Computed values

r²SCAN gives orthorhombic Pd2CuSn (#51) a computed VBM–CBM gap of 0.0 eV.

HSE06+D3(BJ) gives monoclinic As2STe2 (#10) a computed VBM–CBM gap of 0.6 eV.

HISS predicts that tetragonal UFe4Si4 (#87) (biaxially strained by +3.6% in the (001) plane, cell otherwise fixed) (remark: not the ground state) has a computed VBM–CBM gap of 0.0 eV.

HSE06 gives trigonal Hf3TaSn2 (#164) a computed VBM–CBM gap of 0.0 eV.

evGW@r2SCAN predicts that triclinic C6H2B2Cl2O4 (#2) (2 GPa) has a computed VBM–CBM gap of 6.0 eV.

HSE06 predicts that triclinic CuFeBr2I2 (#1) (+1% biaxial strain parallel to (001)) has a computed VBM–CBM gap of 2.0 eV.

GAM predicts that monoclinic HfWO5 (#8) has a computed VBM–CBM gap of 1.0 eV.

HSE06 gives w-aluminium nitride (shear strain of +1.5% between the [1-100] and [11-20] directions) a computed VBM–CBM gap of 5.6 eV. In experiments on unstrained AlN (2H, P63mc), the band gap is 6.2 eV (300 K).

HSE06 predicts that zinc metagermanate ilmenite (-1.5% biaxial strain parallel to (11-20)) has a computed VBM–CBM gap of 4.5 eV.

HSE06 gives tetragonal Mo10B4AsP (#97) (-2% strain applied along the [100] axis) a computed VBM–CBM gap of 0.0 eV.

r²SCAN gives rhombohedral Mg4SnSe5 (#166) a computed VBM–CBM gap of 1.2 eV.

GGA-PBEsol predicts that μ-Nb6Ni7 has a computed VBM–CBM gap of 0.0 eV.

HSE06+D3(BJ) gives triclinic Zr3SnSe6Te2 (#1) a computed VBM–CBM gap of 0.0 eV.

MS-PBEl predicts that Mo3NbSe8 (P-6m2) has a computed VBM–CBM gap of 0.0 eV.

HSE06+D3(BJ) gives monoclinic C34H22S4 (#12) (1.5 GPa) a computed VBM–CBM gap of 1.1 eV.

DD-r2SCANH gives cubic BeZn3Se4 (#215) (+3% strain applied along the [001] axis) a computed VBM–CBM gap of 3.3 eV.

rev-vdW-DF2 gives InSc2AlO5 (P3m1) a computed VBM–CBM gap of 0.0 eV.

PBEsol+U predicts that rhombohedral KBiTi2O6 (#146) has a computed VBM–CBM gap of 2.8 eV. When K0.5Bi0.5TiO3 (alloy, P4mm) is measured, the optical gap is 3.01 eV (ceramic, direct, (αhν)^2 plot, UV-visible Tauc plot).

rev-vdW-DF2 gives trigonal SnPt2S4Se2 (#156) (biaxially strained by +1.5% in the (0001) plane, cell otherwise fixed) a computed VBM–CBM gap of 0.2 eV.

HSE06 gives rhombohedral Zn7Se6Te (#160) a computed VBM–CBM gap of 1.4 eV.

HSE12s predicts that orthorhombic Rh5Cu2 (#71) (+1.2% strain applied along the [001] axis) has a computed VBM–CBM gap of 0.0 eV.

HSE06 predicts that tetragonal SrCuSF (#129) (-3.6% strain along [001], no Poisson relaxation) has a computed VBM–CBM gap of 3.1 eV. When unstrained SrCuSF (P4/nmm) is measured, the band gap is 3.1 eV.

r2SCAN+D3(BJ) gives monoclinic Hf2PtS2Se4 (#8) (+2% strain along [001], no Poisson relaxation) a computed VBM–CBM gap of 1.0 eV.

vdW-DF-cx gives orthorhombic AlSeCl (#59) a computed VBM–CBM gap of 1.4 eV.

WC gives Ag3PS4 (I-42m) a computed VBM–CBM gap of 0.9 eV. When Ag3PS4 (Pmn21) is measured, the band gap is 2.43 eV (powder, diffuse reflectance).

HSE06 predicts that tetragonal Ba2Hg2AsSbF2 (#99) has a computed VBM–CBM gap of 0.0 eV.

vdW-DF2 predicts that tetragonal TaSiC2 (#115) has a computed VBM–CBM gap of 0.0 eV.

rVV10 gives tetragonal CrFe5Zn2 (#139) (remark: doubtful) a computed VBM–CBM gap of 0.0 eV.

RS-DDH gives rhombohedral AcOH (#166) a computed VBM–CBM gap of 5.0 eV.

HSE06 predicts that Mo2Co3Si (P63/mmc) has a computed VBM–CBM gap of 0.0 eV.

GGA-PBEsol gives orthorhombic BaSr3O3 (#44) (-1% biaxial strain parallel to (001)) a computed VBM–CBM gap of 0.3 eV.

evGW0@r2SCAN predicts that monoclinic InGaAlSb3 (#8) (-1.5% strain applied along the [001] axis) (remark: doubtful: the k-mesh, or the interpolation on it, may be too coarse) has a computed VBM–CBM gap of 1.2 eV.